First-principles data

According to HSE, Gd3Ag3Si2Ge [P-62m] has a calculated band-gap energy of 0.00 eV.

At the GGA-PBEsol level, Ni3Rh [Pmmn] shows a lowest Γ-point phonon frequency excluding acoustic modes (imaginary reported as negative) of 127.9 cm⁻¹.

According to r²SCAN, an Al dopant on a Si site in AgSr2GeSi2 [Fmmm] (1 out of 8) has an a-axis lattice constant of 8.593 Å, a unit cell dimension b of 9.239 Å, a lattice parameter c of 14.87 Å, an average distance from the impurity site to the 3 nearest atoms of 2.471 Å and a relative change in mean atomic volume of 1.026 %.

At the PBEsol+SOC level, a CoUP2(100) slab [P4/nmm] (3.6 Å thin film) shows a net spin moment of 0.35 μ_B/atom.

At the PBEsol+D3(BJ) level, CaCs2Cl2I2 [I4/mmm] (remark: without LO-TO splitting) shows a top zone-centre optical mode of 283 cm⁻¹.

At the EAM (force field) level, Pt4Fe5 [I4/mmm] shows an elastic stiffness coefficient c44 of 85.92 GPa, a ν (Hill average) of 0.383, a polycrystalline longitudinal sound velocity of 4.048 km/s, a v_t (polycrystal) of 1.761 km/s and a Debye temperature Θ_D from the average sound velocity of 254.8 K.

At the HSE06+D3(BJ) level, a neutral Zr interstitial in Zr2Hf2S3Se5 [P1] (48-atom host supercell) shows a calculated maximum bandgap in the neighbourhood of the Fermi energy of 0.348 eV and a calculated E_LUMO − E_HOMO of 0.000 eV.

At the GGA-PBEsol level, a neutral Ar interstitial defect in NiMnSe2 [P-3m1] (36-atom cell, chemical potentials of the pure elements) shows an energy of formation of 5.19 eV.

As measured, NbAs2 (C2/m) has a = 9.402, b = 3.395, c = 7.821 Å (powder X-ray diffraction, on the paper's own axes) and a density of 7.41 g/cm³ (monoclinic). According to r²SCAN, NbAs2 [C2/m] has an a-axis lattice constant of 9.371 Å, a unit cell dimension b of 3.415 Å, a lattice parameter c of 7.836 Å, a density of 7.386 g cm⁻³, an average nearest-neighbor distance of 2.609 Å and a conventional unit cell angle β of 119.5 °.

According to GGA-PBEsol, a slab cut parallel to the (010) plane of Rh2Sc7Se2 (ca. 14 Å thick, in the ordered crystal's own setting, outermost Rh sites occupied by Ir) has an average nearest-neighbor distance of 2.614 Å, a thickness between the outermost atoms of 12.44 Å and a shortest interatomic distance between a substituted site and the remainder of the film of 2.503 Å.

At the GGA-PBEsol level, a neutral C-site vacancy (next to 2 Al, 1 Ti and 3 V) in V2AlTiC4 [P-1] (32-atom cell, chemical potentials of the pure elements) shows an energy of formation of -0.45 eV.

At the r²SCAN level, NbZrSb [I4/mmm] shows a volume of 21.2 Å³ per atom.

At the WC level, CuNiRu2 [P2/m] shows a DOS near E_F (about ±0.4 eV) of 1.287 states/eV per atom.

According to r²SCAN, a RuWV(100) slab [P4/nmm] (4.5 Å thin film) (remark: doubtful) has a net spin moment of 0.25 μ_B/atom.

At the GGA-PBEsol level, CsRu2AsP [Cmcm] shows a volume of 22.9 Å³ per atom.

At the r²SCAN level, Ag substituting for Ir (6-fold site) in La3Ir7Pd2 [C2/m] (1 in 21) shows a ΔE_sub of 0.76 eV.